Calculated properties

With DFT-r2SCAN, we obtain for orthorhombic SnNi₂Zr₂ in Cmmm a mean atomic volume of 17.5 Å³ per atom. As measured, SnNi2Zr2 (P4/mbm) has a volume of 17.05 Å³/atom (diffraction).
Calculations on triclinic C₁₂H₁₆BN₆NaS₃ in P1̄ with r2SCAN+rVV10 yield a bulk modulus of 13 GPa.
Calculations on orthorhombic SnPdNb₆ in Cmmm with DFT-r2SCAN yield a Nb 4d projected DOS at the Fermi level (states/eV per Nb atom) of 0.91, a Pd 4d projected DOS at the Fermi level (states/eV per Pd atom) of 0.51, a Sn 5s projected DOS at the Fermi level (states/eV per Sn atom) of 0.025 and a Sn 5p projected DOS at the Fermi level (states/eV per Sn atom) of 0.19.
Calculations on trigonal IrNpSrO₆ in P3̄1c with DFT-r2SCAN yield an electron effective mass m* of 11.00 mₑ.